[GGA-PBEsol] rhombohedral FeCuO2, compare: mixture: volume calculated with the PBEsol functional = 10.93 Å^3/atom, PBEsol formation energy = -0.893 eV per atom, highest PBEsol on-site magnetic moment = 3.35 μB; vs observed: volume = 11.41 Å³/atom (diffraction), formation enthalpy = -512.9 kJ/mol (298 K)
[r²SCAN+rVV10] KNbB2O6 (space group #148): energy relative to competing phases = 31 meV per atom
[HSE06+D3] Ba3Hf2O7 (space group I4/mmm): calculated min. direct gap = 1.93 eV, mass per unit volume = 7.51 g cm⁻³, energy relative to competing phases = 484 meV per atom
[r²SCAN+rVV10] Lu2SrO2F4 (space group #41): ΔHf = -4.22 eV per atom